rhombohedral nickel orthotellurate (Ni3TeO6) [R3, no. 146], -2% biaxial strain in the (0001) plane by PBEsol -> atomic volume 10.0 Å3/atom; vs experimental value: unstrained Ni3TeO6 (R3): volume = 10.34 Å³/atom (diffraction)
CrB-type yttrium monosilicide [Cmcm, no. 63], -2.4% biaxial strain in the (100) plane by MACE-MPA-0 (machine-learned potential) -> atomic volume 21.0 Å3/atom
trigonal lanthanum yttrium oxide (LaYO3) [P3m1, no. 156], -0.75% uniaxial strain along [0001] by SCAN -> atomic volume 14.8 Å3/atom
tetragonal AlRu2Ti [P4/mmm, no. 123] by PBE -> atomic volume 14.2 Å3/atom
monoclinic ordered Hf0.5Zr0.5O2 [Pc, no. 7] by PBE -> atomic volume 11.5 Å3/atom
orthorhombic F3Li2Na [Immm, no. 71], at 4.5 GPa by PW91 -> atomic volume 9.5 Å3/atom
L21 Co2SnTi, +1% uniaxial strain along [110] by PET-OMat-S (machine-learned potential) -> atomic volume 14.2 Å3/atom; vs experimental value: unstrained Co2SnTi (Fm-3m): volume = 13.96 Å³/atom (diffraction)
GaAlO3 [Cm], +3% biaxial strain in the (100) plane by PET-OMat-S (machine-learned potential) -> atomic volume 10.6 Å3/atom
Ca3Au8 [Im-3m], at 3 GPa by r²SCAN -> atomic volume 21.5 Å3/atom
CaCd5O6 [P-62m] by MACE-MPA-0 (machine-learned potential) -> atomic volume 16.2 Å3/atom
orthorhombic CSiSnTa [Pmm2, no. 25], -0.5% uniaxial strain along [001] by PBE -> atomic volume 17.0 Å3/atom
monoclinic Br8PTa [P2/m, no. 10] by PET-OMat-S+D3(BJ) (machine-learned potential) -> atomic volume 28.8 Å3/atom